Simulation summary

According to B3LYP, tetragonal strontium aluminum niobate (Sr2AlNbO6) (P4/mmm) (biaxial ε∥ = -1%, (100) plane) has a calculated electronic band gap of 2.11 eV.
According to DFT-HSE06, MgCd3S2Se2 (Amm2) (+2.4% biaxial strain in the (010) plane) has a calculated electronic band gap of 2.00 eV.
At the vdW-DF level, ZrPtGe (F-43m) shows a calculated electronic band gap of 1.27 eV.
According to DFT-PBEsol, a 2D sheet of Sc2Sb2SeS2Te3 has a calculated electronic band gap of 0.74 eV.
According to DFT-PBE, monoclinic GeS2O6 (P21/c) has a calculated electronic band gap of 3.00 eV.
As measured, unstrained SrTiO3 (Pm-3m) has a band gap of 3.2 eV (bulk). According to DFT-HSE06, tausonite (STO) (in the CaTiO3 lattice) has a calculated electronic band gap of 3.41 eV.
At the HSE06@PBE level, tetragonal Mg6CdZnO8 (P4/mmm) (biaxial ε∥ = -0.75%, (001) plane) shows a calculated electronic band gap of 2.67 eV.
When CdTe (P63mc) is measured, the band gap is 1.47 eV (film, UV-Vis absorption). At the GW (G0W0@PBE) level, wurtzite CdTe (P63mc) shows a calculated electronic band gap of 1.33 eV.
At the DFT (LDA) level, a 2D sheet of ZrTaMo2Se8 shows a calculated electronic band gap of 0.00 eV.
When MgZnO2 (alloy, P63mc) is measured, the band gap is 4.5 eV (film). According to HSE06@PBE, MgZnO2 (R3m) (+1.5% biaxial strain in the (0001) plane, other dimensions held) has a calculated electronic band gap of 3.25 eV.
According to WC, cubic FePb2TaO6 (Fm-3m) (biaxial ε∥ = +1%, (111) plane) (remark: doubtful) has a calculated electronic band gap of 0.23 eV.
Experiment gives PbSe (Fm-3m) a band gap of 0.28 eV (cubic). At the DFT-PBEsol level, rocksalt lead selenide (Fm-3m) (remark: doubtful: the gap is so narrow that the bands may be crossed or inverted) shows a calculated electronic band gap of 0.11 eV.
At the DFT-r2SCAN level, Au4InGe (P-6m2) shows a calculated electronic band gap of 0.00 eV.
According to DFT-PBE, trigonal ordered ZnS0.75Se0.25 (P3m1) (biaxial ε∥ = -1%, (0001) plane) has a calculated electronic band gap of 1.42 eV.
According to revPBE, Na6SbBi (P-6m2) (remark: doubtful: so small a gap may close between the k-points) has a calculated electronic band gap of 0.08 eV.
At the PW91 level, monoclinic HfNb3N4 (Cm) shows a calculated electronic band gap of 0.00 eV.
At the PBE0@PBE level, InAlAsCl (R3m) shows a calculated electronic band gap of 2.41 eV.
At the DFT-HSE06 level, a 2D sheet of Ga2In2SeTe5 shows a calculated electronic band gap of 0.97 eV.
At the DFT-r2SCAN level, tetragonal W4N3 (I4/mmm) (under an applied pressure of 8 GPa) shows a calculated electronic band gap of 0.00 eV.
Experiment gives GaAs (F-43m) a band gap of 1.4 eV (300 K). At the DFT-PBE level, zincblende gallium arsenide (remark: doubtful: the gap is so narrow that the bands may be crossed or inverted) shows a calculated electronic band gap of 0.14 eV.
According to DFT-HSE06, monoclinic PtPdSe2S2 (P21/c) (biaxial ε∥ = +1.6%, (001) plane) has a calculated electronic band gap of 1.24 eV.
According to LDA (VWN), a 2D sheet of molybdenum ditelluride (MoTe2) (biaxially strained in plane by +1.5%) has a calculated electronic band gap of 0.96 eV.
At the HSE06@PBE level, rhombohedral Li2TaNbO6 (R-3) (uniaxial [1-100] strain of +2%) shows a calculated electronic band gap of 4.78 eV.
At the GW (G0W0@PBEsol) level, trigonal ordered Sn0.25Si0.75C (P3m1) (biaxial ε∥ = +2.25%, (0001) plane) shows a calculated electronic band gap of 1.98 eV.